Calculations on Cs1 Hg1 Sb1 [P6$_{3}$/mmc] with SevenNet-l3i5+D3(BJ) (machine-learned potential) yield a bulk modulus B of 23 GPa.
Calculations on beta-cobalt with PBEsol yield a bulk modulus B of 243 GPa. When it is measured, the bulk modulus is 182 GPa (300 K).
Calculations on N4 Sc3 Ti1 [Pm$\bar{3}$m] (on the lattice of YSc3N4) with SevenNet-0 (machine-learned potential) yield a bulk modulus B of 135 GPa.
Calculations on N3 Nb1 Ti2 [Cmcm] with MACE-MPA-0 (machine-learned potential) yield a bulk modulus B of 267 GPa.
Calculations on B1 Ga1 P2 [R3m] with vdW-DF-C09 yield a bulk modulus B of 109 GPa.
Calculations on Cd1 Hg1 Te2 [P3m1] with PET-MAD-S 1.6 (machine-learned potential) yield a bulk modulus B of 39 GPa.
Calculations on AlB2-type tantalum diboride with PBEsol yield a bulk modulus B of 320 GPa. As measured, it has a bulk modulus of 336.3 GPa (AlB2-type hexagonal, powder, equation of state from high-pressure X-ray diffraction).
With PBEsol, we obtain for Ca1 Mg1 Te4 [P2$_{1}$/c] a bulk modulus B of 37 GPa.